- SiGe [No. 194]: rev-vdW-DF2 calculated band gap 0.00 eV; vs experimental value: Si0.5Ge0.5 (alloy, amorphous): optical gap 1.43 eV (film, hydrogenated a-Si,Ge:H, about 50 at.% Ge, magnetron sputtered, Tauc plot)
- LiFePO4 [Fdd2]: DFT (PBE) crystal density 3.521 g/cm3, mean NN distance 1.702 Å, lattice parameter a 5.661 Å, lattice parameter b 11.25 Å, unit-cell parameter c 9.343 Å, minimum nearest-neighbour distance for Fe 2.031 Å; vs experimental value: LiFePO4 (olivine, Pnma): density 3.6 g/cm³ (theoretical density)
- Nb$_2$Ta$_2$CN$_3$ [No. 139], P = 10 GPa: r2SCAN meta-GGA average volume per atom 10.5 Å^3/atom
- Zn$_2$CdMgSi$_2$O$_8$ [No. 5]: r2SCAN meta-GGA lattice parameter a 9.651 Å, lattice parameter b 7.012 Å, unit-cell parameter c 6.587 Å, crystal density 4.468 g/cm3, mean NN distance 1.743 Å, angle between the a and c axes of the conventional cell 131.1 degrees
- Ti$_2$HfN$_3$ [No. 15]: PET-OMat-S (machine-learned potential) shear sound speed (polycrystalline) 4.027 km/s, Θ$_D$ (elastic) 611.5 K
- LiCS$_2$ [No. 14]: DFT (PBEsol) ΔH$_f$ -0.30 eV per atom
- GeScSbSe$_2$Te$_2$ [No. 119], ε = +2.4% along [001], all other strain components zero: SevenNet-0 (machine-learned potential) E$_{strain}$ 3.926 meV atom⁻¹, uniaxial stress σ (positive in tension) 1.744 GPa
- CuCo [No. 187], -1.6% (10$\bar{1}$0) biaxial strain: MEAM (force field) E$_{strain}$ 5.595 meV atom⁻¹, half-trace of the in-plane stress tensor (compression negative) -4.936 GPa
- Zr$_2$HfLi [No. 25], P = 6 GPa: r2SCAN meta-GGA electronic density of states near the Fermi level (within about 0.2 eV) 1.014 states/eV per atom, average v$_F$ 2.718 10⁵ m/s
- SnO [No. 31]: PBEsol0 calculated direct gap E$_g$,dir 3.334 eV; vs experimental value: SnO (P4/nmm): smallest direct gap 2.5 eV
- CoTi$_4$Sb$_2$ [No. 140]: DFT (PBE) largest on-site spin moment 0.000 μ_B
- Si3GeO8 [C2]: DFT (PBEsol) lattice parameter a 7.080 Å, lattice parameter b 7.072 Å, unit-cell parameter c 6.972 Å, crystal density 2.710 g/cm3, mean NN distance 1.644 Å, angle between the a and c axes of the conventional cell 90.28 degrees
- ZnGaInO$_4$ [No. 160]: DFT (PBEsol) calculated band gap 1.18 eV; vs experimental value: ZnGaInO4 (phase not stated): band gap 3.4 eV
- NbZr$_3$Hf$_2$N$_6$ [No. 156]: PET-OMat-S (machine-learned potential) elastic stiffness coefficient c$_{44}$ 113.0 GPa, ν$_H$ 0.261, longitudinal acoustic velocity (polycrystalline average) 6.758 km/s, shear sound speed (polycrystalline) 3.841 km/s, Θ$_D$ (elastic) 558.9 K
- MnRuCo2Sn2 [P-3m1]: DFT (PBE) electronic density of states near the Fermi level (within about 0.2 eV) 0.470 states/eV per atom, spin polarization near the Fermi level 45.63 %, largest on-site spin moment 3.257 μ_B
- YTaAg2Cu8 [R3m]: DFT (PBE) ΔH$_f$ -0.07 eV per atom
- fcc Ag: DFT (PBEsol) K$_0$ 119 GPa; vs experimental value: bulk modulus 105 GPa
- WNbGeSi$_3$ [No. 38], +1.2% (100) biaxial strain: rev-vdW-DF2 electronic density of states near the Fermi level (within about 0.2 eV) 0.274 states/eV per atom
- L12 PtFe$_3$ [No. 221]: SevenNet-0 (machine-learned potential) Voigt–Reuss–Hill shear modulus 29.46 GPa, E$_{VRH}$ 83.16 GPa, elastic stiffness coefficient c$_{11}$ 164.3 GPa, elastic stiffness coefficient c$_{12}$ 153.0 GPa, elastic stiffness coefficient c$_{44}$ 73.42 GPa, ν$_H$ 0.412
- InScN$_2$ [No. 74]: MACE-MPA-0+D3(BJ) (machine-learned potential) average volume per atom 11.9 Å^3/atom
- CoCu4 [R-3m]: r2SCAN meta-GGA magnetic moment per atom 0.36 μB/atom
- vacancy-ordered double perovskite PtCs$_2$Cl$_6$, ε = +1% along [111], all other strain components zero: SCAN electron band mass 0.88 m_e
- Zn$_2$Mg$_2$SeTe$_3$ [No. 6], +3% (001) biaxial strain: PBE+D3 calculated band gap 0.71 eV
- AlB$_3$N$_4$ [No. 25], P = 6 GPa: vdW-DF2 calculated direct gap E$_g$,dir 3.192 eV
- CuP$_2$BiSe$_6$ [No. 163], ε = +1.5% along [11$\bar{2}$0], all other strain components zero: GLLB-SC calculated direct gap E$_g$,dir 1.778 eV; vs experimental value: unstrained CuP2BiSe6 (P-31c): band gap 1.2 eV (powder, 295 K, diffuse reflectance)
- Sn$_2$NiAu [No. 187], -1.2% (0001) biaxial strain: DFT-LDA calculated band gap 0.00 eV
- Ga$_{16}$Ni$_7$V$_6$ [No. 225]: DFT (PBE) average volume per atom 14.2 Å^3/atom
- ZrHfS$_2$Se$_2$ [No. 156], +2.4% (0001) biaxial strain: GW (G0W0@PBE) calculated band gap 1.25 eV
- Pt$_2$Fe$_5$Ru [No. 65]: MACE-MPA-0 (machine-learned potential) minimum optical phonon frequency ω$_{min}$ at the Γ point (imaginary modes negative) 81.60 cm^-1
- NbScSe$_3$ [No. 148]: DFT (PBE) crystal density 5.542 g/cm3, mean NN distance 2.658 Å, lattice parameter a 6.303 Å, unit-cell parameter c 19.58 Å, mean bond length between the Se site and its 4 nearest neighbours 2.667 Å
- Sb2Te3 [R-3m], -3% biaxial strain in the (0001) plane: PET-MAD-S 1.6+D3(BJ) (machine-learned potential) (remark: without LO-TO splitting) top zone-centre optical mode 190 cm^-1; vs experimental value: unstrained Sb2Te3 (R-3m): highest zone-centre phonon 166.4 cm⁻¹ (Raman)
- Ag$_3$Pt [No. 221]: EAM (force field) (remark: without LO-TO splitting) top zone-centre optical mode 193 cm^-1